DFT results

| Formula | Symmetry | Case | Functional | Remark | Result | observed |
|---|---|---|---|---|---|---|
| Cs3TaTe4 (cesium tantalum telluride) | Cmc2_1 | - | GGA-PBE | - | density ρ 4.46 g cm⁻³; cohesive energy (E_coh) 3.33 eV/atom | - |
| HfCo3Si2 (hafnium cobalt silicide) | P6/mmm | spin-unpolarized | r²SCAN | - | calculated energy band gap 0.00 eV | - |
| MgTiPt2As2 | I-42d | - | r²SCAN | - | density ρ 9.36 g cm⁻³; cohesive energy (E_coh) 4.78 eV/atom; D(EF) 0.02 per eV per atom | - |
| potassium sulphate | C2/m | - | GGA-PBE | - | density ρ 2.47 g cm⁻³; energy relative to the most stable decomposition products 30 meV atom⁻¹; cohesive energy (E_coh) 4.31 eV/atom | K2SO4 (Pnma): density = 2.662 g/cm³ (specific gravity) |
| BaCl2F8 | I422 | - | HSE | - | calculated energy band gap 5.48 eV | - |
| potassium tetrachlorochromate(II) | Cmce | - | r2SCAN+U+rVV10 | the magnetic order is undecided | magnetic moment 0.57 Bohr magnetons per atom | - |
| V2H | P-4m2 | - | r²SCAN | - | E_form -0.15 eV/atom | - |
| P2O5 | Fdd2 | - | r²SCAN | - | volume per atom 12.7 Å³/atom | volume = 12.45 Å³/atom (diffraction) |
| Ti3F11 (titanium fluoride) | C2 | - | r2SCAN+U | - | magnetic moment 0.07 Bohr magnetons per atom | - |
| CsAgBr3 (cesium silver bromide) | P6_3/mmc | - | r²SCAN | - | density ρ 4.94 g cm⁻³; energy relative to the most stable decomposition products 25 meV atom⁻¹; cohesive energy (E_coh) 2.59 eV/atom; D(EF) 0.51 per eV per atom | - |
| manganese fluorosilicate | Fm-3m | - | r²SCAN | - | maximum atomic magnetic moment μ_max 4.27 μB; saturation magnetisation μ_0M_s 0.00 T; lowest energy among non-FM spin configurations, referenced to FM -2.4 meV per magnetic atom | - |
| MnPt2B (manganese platinum boride) | C2/m | - | GGA-PBE | - | magnetic moment 0.00 Bohr magnetons per atom | - |
| Y2Mg7S10 (yttrium magnesium sulfide) | P-1 | - | GGA-PBE | - | E_form -1.60 eV/atom | - |
| potassium tetrafluoromanganate(III) | P-1 | - | r2SCAN+U+rVV10 | - | E_form -2.90 eV/atom | - |
| CeMgAl4C4 | P-3m1 | - | r²SCAN | - | calculated energy band gap 0.00 eV | - |
| Th2Be2C | R-3m | - | r²SCAN | - | G 30.7 GPa; elastic modulus 83 GPa | - |
| CaY2S4 (calcium yttrium sulfide) | Pnma | - | HSE | - | magnetic moment 0.00 Bohr magnetons per atom | - |
| titanium digermanide | I4/mmm | - | r²SCAN | - | density ρ 6.66 g cm⁻³; cohesive energy (E_coh) 4.35 eV/atom; D(EF) 0.82 per eV per atom | TiGe2 (TiSi2 type, Fddd): density = 6.69 g/cm³ (X-ray) |
| Rh3CuGa2 intermetallic | P-3m1 | - | GGA-PBE | - | E_form -0.51 eV/atom | - |
| Sr8Fe2As2S7 | C2/m | - | r2SCAN+rVV10 | - | density ρ 4.07 g cm⁻³; energy relative to the most stable decomposition products 35 meV atom⁻¹; cohesive energy (E_coh) 4.76 eV/atom; D(EF) 0.14 per eV per atom | - |
| NaCaAs | P4/nmm | - | GGA-PBE | - | E_form -0.76 eV/atom | - |
| lead(II) fluoride | Fm-3m | - | r²SCAN | - | density ρ 7.85 g cm⁻³; cohesive energy (E_coh) 4.08 eV/atom | density = 7.76 g/cm³ (fluorite, 298 K, X-ray density); PbF2 (PbCl2 type, Pnma): cohesive energy = 244.2 kcal/mol |
| magnesium hafnate | R-3 | - | PBE0 | - | volume per atom 11.5 Å³/atom | - |
| Sc2Co3Si | P63/mmc | no spin | r²SCAN | - | density ρ 6.14 g cm⁻³; cohesive energy (E_coh) 4.96 eV/atom; D(EF) 0.723 per eV per atom | - |
| rutile FeF2 | P42/mnm | - | r²SCAN | - | maximum atomic magnetic moment μ_max 3.39 μB; saturation magnetisation μ_0M_s 0.00 T; lowest energy among non-FM spin configurations, referenced to FM -34 meV per magnetic atom | ordered moment = 4.05 μB (rutile, powder, for Fe, neutron diffraction); FeF2 (amorphous): saturation moment per atom = 1.3 μB (film, approximate; saturated at high field, below 21 K, magnetization) |
| TlIn5Se8 (thallium indium selenide) | C2/m | - | r2SCAN+rVV10 | - | density ρ 6.22 g cm⁻³; energy relative to the most stable decomposition products 1 meV atom⁻¹; cohesive energy (E_coh) 3.33 eV/atom | - |
| Cs3CuBr2F3 | P-1 | - | r²SCAN | - | E_form -2.17 eV/atom | - |
| SiO2 | Ama2 | - | GGA-PBE | - | volume per atom 15.7 Å³/atom | SiO2 (P3121): volume = 12.62 Å³/atom (diffraction) |
| Na2Ni3Fe2O10 (sodium nickel iron oxide) | C2 | - | r²SCAN | - | density ρ 4.15 g cm⁻³; energy relative to the most stable decomposition products 35 meV atom⁻¹; cohesive energy (E_coh) 4.51 eV/atom | - |
| B2CN2 | Pm | - | r2SCAN+rVV10 | - | density ρ 2.32 g cm⁻³; energy relative to the most stable decomposition products 66 meV atom⁻¹; cohesive energy (E_coh) 7.04 eV/atom | - |
| NbV(BO3)2 | P-1 | - | r2SCAN+U | - | magnetic moment 0.00 Bohr magnetons per atom | - |
| KAs2Te | C2/m | - | HSE | - | calculated energy band gap 1.49 eV | - |